Benchmark for TmFe4Si2 (P42/mnm)

Lattice constant c: calculated: GGA-PBEsol 3.701 Å | lab: 3.785 Å (powder X-ray diffraction)
Lattice constant a: calculated: GGA-PBEsol 6.937 Å | lab: 7.123 Å (powder X-ray diffraction)